Au7Mn2 [P-31m, #162] was studied in hybrid DFT (HSE06) (remark: not the ground state; doubtful: it includes the strain energy of another functional's geometry), where its heat of formation equals -0.14 eV atom⁻¹.
ScSiTe3 [P-31m, #162] was studied in rVV10, where its average volume per atom equals 31.1 Å3/atom.
CeNiSi [P63/mmc] was studied in DFT (r2SCAN), where its G_VRH equals 39.00 GPa, its polycrystalline Young's modulus (Hill) equals 104.7 GPa, its stiffness matrix element C11 equals 181.5 GPa, its stiffness matrix element C12 equals 106.1 GPa, its stiffness matrix element C13 equals 81.04 GPa and its stiffness matrix element C33 equals 125.3 GPa.
Within hybrid DFT (HSE06), CsTaBr6 [C2/m, #12] (on the lattice of CsTaCl6) is found to have a computed minimum direct energy gap of 2.899 eV.
Within SOGGA, TaVNi6 [Pmm2, #25] (+3.6% biaxial strain in the (010) plane) is found to have a N(E) within ~0.2 eV of EF of 0.765 states/eV per atom, a strain energy per atom of 39.07 meV atom⁻¹ and a mean biaxial stress (tension positive) of 14.89 GPa.
Sc2InGa2N5 [P-1, #2] (P-1 order with 56% unlike pairs) was studied in DFT (r2SCAN) (remark: doubtful: it includes the strain energy of another functional's geometry), where its E − E(C2/m ordering) equals -0.890 meV atom⁻¹.
Cr3Pt13 [Amm2] was studied in PET-OMat-S (machine-learned potential) (remark: not the ground state), where its heat of formation equals -0.17 eV atom⁻¹.
Within SevenNet-0 (machine-learned potential), Mg2GePbP4 [I-4] is found to have a minimum optical phonon frequency ω_min at the Γ point (imaginary modes negative) of 77.39 cm⁻¹.
VSn4S6Se4 [P3m1] was studied in DFT (LDA) (remark: doubtful: it includes the strain energy of another functional's geometry), where its heat of formation equals -0.50 eV atom⁻¹.
TiNi2Al5 [Cm, #8] was studied in DFT (PBEsol), where its average volume per atom equals 13.9 Å3/atom.
Within WC, YP [Cmcm, #63] is found to have an average volume per atom of 21.1 Å3/atom. When YP (Fm-3m) is measured, the volume is 22.69 Å³/atom (diffraction).
V4Fe5Ga [P4/mmm, #123] was studied in PET-OMat-S (machine-learned potential), where its K0 equals 182 GPa.
CoNiAgAl3 [I4/mmm, #139] was studied in vdW-DF3-opt1, where its average volume per atom equals 13.0 Å3/atom.
Within DFT (r2SCAN), CuAg2N [C2/m, #12] is found to have a N(E) within ~0.2 eV of EF of 0.357 states/eV per atom.
ScKS2O8 [C2/m, #12] (on the lattice of ScAgS2O8) was studied in DFT (PBEsol), where its median of the optical transition energies equals 11.08 eV.
Within rVV10, RnF3 [P2_1/c, #14] is found to have a computed minimum direct energy gap of 2.411 eV.
Within DD-RSH-CAM, POI3 [Pmn2_1, #31] (+1.5% uniaxial strain along [001]) (remark: doubtful: the differences between the cells may be largely numerical noise or rounding) is found to have a computed minimum direct energy gap of 4.525 eV.
Within DFT (PBEsol), SrCaHf2O6 [Pmn21] is found to have an average volume per atom of 13.0 Å3/atom.
Within PET-OMat-S (machine-learned potential), Ni2AuCuIn8 [P422, #89] is found to have a minimum optical phonon frequency ω_min at the Γ point (imaginary modes negative) of 46.72 cm⁻¹.
Within DFT (PBEsol), AlYZn2 [Fm-3m] is found to have a heat of formation of -0.32 eV atom⁻¹.
Pb2SnO4 [Pnma, #62] was studied in DFT (r2SCAN), where its heat of formation equals -1.35 eV atom⁻¹.
Within r2SCAN+rVV10, H4NiO2I2 [Pmna, #53] (at 2.5 GPa) is found to have a strong-absorption edge at α = 10 × 10⁴ cm⁻¹ of 2.227 eV, a R at 589 nm of 21.65 %, an optical constant n at 589 nm of 2.724 and an imaginary refractive index (589 nm) of 0.195.
Within DFT (r2SCAN), CoFe7 [Fm-3m, #225] is found to have a N(E) within ~0.2 eV of EF of 0.856 states/eV per atom, a spin polarisation near the Fermi level of -71.99 % and a largest single-site spin moment (m_max) of 2.908 μB.
Within PET-OMat-S (machine-learned potential), Pb5CdSe6 [C2/m] is found to have a heat of formation of -0.54 eV atom⁻¹.